Simulation summary

r²SCAN, of the electrons alone, at long wavelengths predicts that LaSbO2Se in I4mm has an index of refraction of 2.826 and an optical anisotropy Δn of 0.201.
r²SCAN+rVV10 gives orthorhombic NaRhF4 in Cmmm, no. 65 a mean atomic volume of 12.9 Å^3/atom.
r2SCAN meta-GGA gives hexagonal Sc7P3 in P6_3mc, no. 186 a mean atomic volume of 19.8 Å^3/atom.
r2SCAN meta-GGA gives thortveitite-type calcium pyroarsenate a mean atomic volume of 14.4 Å^3/atom.
r²SCAN, for the best-conducting or the mean polarisation gives orthorhombic Sr4NiAu in Pmc2_1, no. 26 (remark: above a zero of ε1 at 0.73 eV that is too damped to count) a lowest plasmon energy (best-conducting or mean polarization) of 8.03 eV.
r2SCAN meta-GGA predicts that tetragonal sodium hexafluorohafnate in P4_2/mnm, no. 136 has a mean atomic volume of 14.5 Å^3/atom.
HSE06+D3 gives trigonal ammonia gallane in P-3, no. 147 a calculated minimum direct band gap of 6.62 eV, a calculated density of 1.50 g cm⁻³ and an energy above the convex hull of competing phases of 40 meV per atom.
r²SCAN+rVV10 predicts that rhombohedral AsPSe3 in R3m, no. 160 has a calculated Kane energy at the minimum direct band gap of 0.54 eV.
r²SCAN+U gives monoclinic Na2NiO3 in C2/m, no. 12 a net magnetic moment μ of 0.00 Bohr magnetons per atom.
r²SCAN+rVV10 predicts that rhombohedral ordered In0.75Al0.25Se in R3m, no. 160 has a mean atomic volume of 28.3 Å^3/atom.
DFT (PBEsol) predicts that rhombohedral Na2Au2Sn in R-3m, no. 166 has a mean atomic volume of 20.1 Å^3/atom.
DFT-LDA gives tetragonal Th2Zn in I4/mcm, no. 140 a mean atomic volume of 25.0 Å^3/atom. In the lab, it shows a volume of 27.15 Å³/atom (diffraction).